Crystal, Symmetry, experiment, Theory, Result
rhombohedral Cl18EuK2Nb6, R-3, -, r2SCAN meta-GGA, volume 24.5 Å³ per atom
rhombohedral Mg9SrY2, R-3m, -, r2SCAN meta-GGA, bulk modulus 38 GPa
Rb2TcBr4F2, C2/m, -, HSE06 hybrid DFT, calculated least direct gap 2.92 eV
rhombohedral CeMg2Ni9, R-3m, -, r2SCAN meta-GGA, nearest neighbours (Ni–Ni) 2.38 Å; nearest neighbours (Ce–Ni) 2.78 Å; nearest neighbours (Mg–Ni) 2.79 Å
trigonal Br6PdPt, P-31m, -, r2SCAN+rVV10, "electrons per atom (filled shells, Pd 4d) 8.8; band centre from the valence band top (filled shells, Pd 4d) -2.50 eV; electrons per atom (filled shells, Pt 5d) 8.3; band centre from the valence band top (filled shells, Pt 5d) -4.21 eV; electrons per atom (filled shells, Br 4p) 5.2; band centre from the valence band top (filled shells, Br 4p) -2.69 eV"
orthorhombic PtSi, Pnma, -, r2SCAN meta-GGA, elastic constant (C11) 281 GPa; elastic constant (C12) 138 GPa; elastic constant (C13) 127 GPa; elastic constant (C22) 269 GPa; elastic constant (C23) 156 GPa; elastic constant (C33) 309 GPa
tetragonal AuBa2Ga3Zn4, P-4m2, -, r2SCAN meta-GGA, "electrons per atom (filled shells, Ga 4s) 1.6; band centre from the Fermi level (filled shells, Ga 4s) -5.98 eV; electrons per atom (filled shells, Ga 4p) 3.2; band centre from the Fermi level (filled shells, Ga 4p) -2.07 eV"
BaSr3Ti4O12, I4mm, "Ba0.25Sr0.75TiO3 (alloy, Pm-3m): band gap 3.4 eV (film, UV-vis spectrophotometry)", GW (G₀W₀@r2SCAN), calculated band gap 3.62 eV
orthorhombic AsBiPd3, Immm, -, r2SCAN meta-GGA, interband ε2 (3 eV) 12; interband ε2 (5 eV) 6.8
tetragonal CrFe2Ru, P4/mmm, -, r2SCAN meta-GGA, nearest neighbours (Cr–Fe) 2.62 Å; nearest neighbours (Fe–Ru) 2.62 Å
orthorhombic Al2BaSe2Te2, Cccm, -, r2SCAN+rVV10 shifted to the HSE06 gap, refractive index at 589 nm (along a) 2.59; refractive index at 589 nm (along b) 2.53; refractive index at 589 nm (along c) 2.37
SrCa2NpN4, Imma, -, r2SCAN shifted to the HSE06 gap, refractive index at long wavelengths 2.50; electronic permittivity 6.26; refractive index at 589 nm 2.72; birefringence at long wavelengths 0.186; birefringence at 589 nm 0.204; onset of direct absorption at 1 per μm 2.52 eV
monoclinic Ca3P6Si4, P2_1/m, -, r2SCAN meta-GGA, volume 21.1 Å³ per atom
monoclinic PRh3Sr3, C2/m, -, r2SCAN meta-GGA, mean Bader basin volume (Sr) 21.0 Å³; mean Bader basin volume (Rh) 29.4 Å³; mean Bader basin volume (P) 19.7 Å³
rhombohedral AgO12P3V2, R-3c, -, r2SCAN+U, electron density of states mass 20 m_e; effective density of conduction states at 300 K 2.2e+21 per cm³; distance to the next conduction band of its spin 0.00 eV; hole mass 4.8 m_e; hole density of states mass 7.4 m_e; effective density of valence states at 300 K 5e+20 per cm³
tetragonal SbScTe, I4/mmm, -, r2SCAN+rVV10, "band centre from the Fermi level (filled shells, Te 5s) -11.18 eV; electrons per atom (filled shells, Te 5p) 4.6; band centre from the Fermi level (filled shells, Te 5p) -2.82 eV"
monoclinic Ge4InNi2Tm4, C2/m, -, r2SCAN meta-GGA, mean Bader charge (Tm) 1.53 e; mean Bader charge (Ni) -0.57 e; mean Bader charge (In) -0.49 e; mean Bader charge (Ge) -1.12 e
monoclinic C4RuSr3, C2/m, -, r2SCAN meta-GGA, colour CIELAB (L*) 69; colour CIELAB (a*) -4; colour CIELAB (b*) 8; colour CIELAB (C*) 9
orthorhombic Sc3Si5, Fdd2, -, r2SCAN meta-GGA, states at the Fermi level per eV per atom of its element (Sc 3d) 0.56; states at the Fermi level per eV per atom of its element (Si 3p) 0.15
hexagonal NSbSr3, P6_3/mmc, -, r2SCAN+rVV10, distance to the next valence band 0.40 eV
tetragonal CdGe2P4Zn, I-4, -, r2SCAN meta-GGA, mean Bader basin volume (Cd) 20.7 Å³; mean Bader basin volume (Zn) 14.8 Å³; mean Bader basin volume (Ge) 16.8 Å³; mean Bader basin volume (P) 25.1 Å³
tetragonal As4Cd2SiSn, I-42m, -, r2SCAN+rVV10, states at the Fermi level per eV per atom of its element (Cd 4d) 0.002; states at the Fermi level per eV per atom of its element (Sn 5s) 0.001; states at the Fermi level per eV per atom of its element (Sn 5p) 0.001; states at the Fermi level per eV per atom of its element (Si 3p) 0.001; states at the Fermi level per eV per atom of its element (As 4s) 0.00; states at the Fermi level per eV per atom of its element (As 4p) 0.026
tetragonal AgFSrTe, P4/nmm, -, r2SCAN meta-GGA, mean Bader charge (Ag) 0.15 e; mean Bader charge (Sr) 1.62 e; mean Bader charge (Te) -0.90 e; mean Bader charge (F) -0.88 e
trigonal Ba4Cr2NbS9, P321, -, r2SCAN meta-GGA, "band centre from the valence band top (filled shells, S 3p) -3.39 eV"
NaAg2InF8, I422, -, r2SCAN shifted to the HSE06 gap, refractive index at long wavelengths 1.69; electronic permittivity 2.85; refractive index at 589 nm 1.76; birefringence at long wavelengths 0.135; birefringence at 589 nm 0.188; Abbe number 9.9
rhombohedral BaC2NiO6, R-3m, -, r2SCAN+U, distance to the next valence band of its spin 0.13 eV
Sc2RhIrAl4, Amm2, -, r2SCAN meta-GGA, colour CIELAB (L*) 77; colour CIELAB (a*) 2; colour CIELAB (b*) 6; colour CIELAB (C*) 6
V2WMo, P4/mmm, -, r2SCAN meta-GGA, interband ε2 (0.5 eV) 53; interband ε2 (0.75 eV) 32; interband ε2 (1 eV) 29; interband ε2 (1.25 eV) 26; interband ε2 (1.5 eV) 27; interband ε2 (2 eV) 26
tetragonal Ge2LaO8Pa, I-4m2, -, r2SCAN meta-GGA, mean Bader charge (La) 2.25 e; mean Bader charge (Pa) 3.11 e; mean Bader charge (Ge) 2.45 e; mean Bader charge (O) -1.28 e
BaPdZn2Ga, Imm2, -, r2SCAN meta-GGA, absorption of a small sphere in water (400 to 700 nm) 28 μm²/μm³; absorption of a small sphere in water (700 to 1350 nm) 4.5 μm²/μm³
hexagonal GaHf5Sn3, P6_3/mcm, -, r2SCAN meta-GGA, unscreened plasma energy of free electrons 3.11 eV; least unscreened plasma energy over polarisations 2.37 eV; lowest plasmon 18.05 eV; sunlight absorbed by an opaque piece 48 %; daylight through a 10 nm film 23 %; width of hyperbolic range 0.00 eV
orthorhombic Au2In8Pd3, Cmmm, -, r2SCAN meta-GGA, plasma frequency 6.06 eV; rms Fermi velocity 9.64 ×10⁵ m/s; resistivity times mean free path 13.4 ×10⁻¹⁶ Ω m²; lowest plasma frequency 5.76 eV; highest plasma frequency 6.52 eV; resistivity times mean free path along best axis 11.8 ×10⁻¹⁶ Ω m²